1. C4H8O2S2 in P2_1/c: r2SCAN+rVV10 mean atomic volume 10 Å^3/atom; vs observed: volume = 9.87 Å³/atom (110 K, diffraction)
2. CoCuPt2 in Cmmm: r²SCAN mean atomic volume 13 Å^3/atom